{"compound": "monoclinic La8IrIn2", "space_group": "C2/m", "method": "r²SCAN", "volume [Å³ per atom]": 31.8}
{"compound": "Ti3Ni2Al", "space_group": "Pmc21", "method": "r²SCAN", "volume [Å³ per atom]": 14.5}
{"compound": "hexagonal Ti4NiInN2", "space_group": "P-6m2", "method": "r²SCAN", "volume [Å³ per atom]": 13.0}
{"compound": "orthorhombic NaCaAs", "space_group": "Pnma", "method": "r²SCAN", "volume [Å³ per atom]": 24.4}
{"compound": "trigonal BaLaAu2Sn2", "space_group": "P-3m1", "method": "r²SCAN", "volume [Å³ per atom]": 29.1}
{"compound": "monoclinic RbTlSn2Br6", "space_group": "C2/c", "method": "r2SCAN+rVV10", "volume [Å³ per atom]": 36.3}
{"compound": "cubic Lu2Mn2O7", "space_group": "Fd-3m", "method": "r2SCAN+U", "volume [Å³ per atom]": 10.7}
{"compound": "monoclinic K3YAc2O6", "space_group": "C2/m", "method": "r²SCAN", "volume [Å³ per atom]": 18.7}
{"compound": "monoclinic CaCuAu4", "space_group": "C2/m", "method": "r²SCAN", "volume [Å³ per atom]": 18.8}
{"compound": "triclinic C11H8BrN3O", "space_group": "P-1", "measured": "volume = 10.93 Å³/atom (173 K, diffraction)", "method": "r2SCAN+rVV10", "volume [Å³ per atom]": 10.3}
{"compound": "rhombohedral Ca2LaNiPt8", "space_group": "R-3m", "method": "r²SCAN", "volume [Å³ per atom]": 18.1}
{"compound": "cubic NiPtAl2", "space_group": "Fm-3m", "method": "r²SCAN", "volume [Å³ per atom]": 13.2}
{"compound": "monoclinic V2Pd8Zn", "space_group": "C2/m", "method": "r²SCAN", "volume [Å³ per atom]": 14.6}
{"compound": "monoclinic Li2Fe(AsO4)(CO3)", "space_group": "P21/m", "method": "r2SCAN+U", "volume [Å³ per atom]": 11.7}
{"compound": "Cs4Cu2BiAs", "space_group": "Amm2", "method": "r2SCAN+rVV10", "volume [Å³ per atom]": 36.9}
{"compound": "Hf2CoGe2", "space_group": "C2/m", "method": "r²SCAN", "volume [Å³ per atom]": 16.3}
{"compound": "Cs2FeTe2", "space_group": "Ibam", "method": "r2SCAN+rVV10", "volume [Å³ per atom]": 41.3}
{"compound": "trigonal RbGaThBr6", "space_group": "P-31c", "method": "r2SCAN+rVV10", "volume [Å³ per atom]": 39.5}
{"compound": "tetragonal SrCu2Si2", "space_group": "I4/mmm", "measured": "volume = 17.64 Å³/atom (diffraction)", "method": "r²SCAN", "volume [Å³ per atom]": 17.2}
{"compound": "Pd8In2P", "space_group": "Immm", "method": "r²SCAN", "volume [Å³ per atom]": 15.9}
{"compound": "tetragonal BaCuAsF", "space_group": "P4/nmm", "method": "r²SCAN", "volume [Å³ per atom]": 20.4}
{"compound": "C13H11Cl2NO2S", "space_group": "P-1", "method": "r2SCAN+rVV10", "volume [Å³ per atom]": 10.6}
{"compound": "NiCu5Ga2", "space_group": "Pbam", "method": "r²SCAN", "volume [Å³ per atom]": 11.9}
{"compound": "C12H10ClF3O3", "space_group": "P-1", "method": "r2SCAN+rVV10", "volume [Å³ per atom]": 10.3}